DFT results

Calculations on kesterite Cu2ZnSiS4 in I-4 with r2SCAN meta-GGA yield a cell volume per atom of 17.9 Å³/atom. When Cu2ZnSiS4 (Pmn21) is measured, the volume is 18.26 Å³/atom (296 K, diffraction).
Calculations on MgAuZn in Cmcm with r2SCAN+rVV10 yield a cell volume per atom of 17.3 Å³/atom.
With HSE06+D3, we obtain for GeSb₂S₄ in R3̄m, no. 166 a cell volume per atom of 21.9 Å³/atom.
With r2SCAN meta-GGA, we obtain for ordered InAs₀.₅P₀.₅(111) in P4̄m2, no. 115 a surface energy per unit area of 0.83 J/m^2.
With r2SCAN+rVV10, we obtain for MgB2C2 in Pnnm a density ρ of 2.54 g/cc, a formation energy with respect to competing phases of -113 meV per atom and a cohesive energy (E_coh) of 6.19 eV atom⁻¹.
With DFT (PBEsol), we obtain for GdDyC₄ in Cmmm, no. 65 (remark: 4f moments left out) a maximum local moment m_max of 6.79 μB, a saturation magnetization of 0.00 T, a magnitude of the spin polarization at the Fermi level of 0.00 % and an energetic preference for ferromagnetism over the lowest-lying alternative ordering of -5 meV per magnetic atom.
With r2SCAN meta-GGA, we obtain for Cs₁₀BiAsS₈Cl₄ in Imm2, no. 44 a high-frequency dielectric constant ε∞ (r2SCAN) of 2.97.
Calculations on BiScO₄ in P2/c, no. 13 with HSE06 hybrid DFT yield a theoretical Eg^dir of 2.63 eV.
With r2SCAN meta-GGA, we obtain for Cu₂ZrSn in P6₃/mmc, no. 194 a cell volume per atom of 16.8 Å³/atom.
Calculations on Hg7Cd24PdTe32 in Cmm2 with r2SCAN+rVV10 yield a rigidity modulus of 11 GPa and a Young's modulus (Y) of 31 GPa.
With RPBE, we obtain for LiAg₃In in P2₁/m, no. 11 (remark: −0.40 eV and −0.37 eV on other faces) an OH adsorption energy (RPBE) of -0.19 eV.
With HSE06 hybrid DFT, we obtain for AgHg₂GaS₄ in I4̄2m, no. 121 a theoretical Eg^dir of 1.22 eV.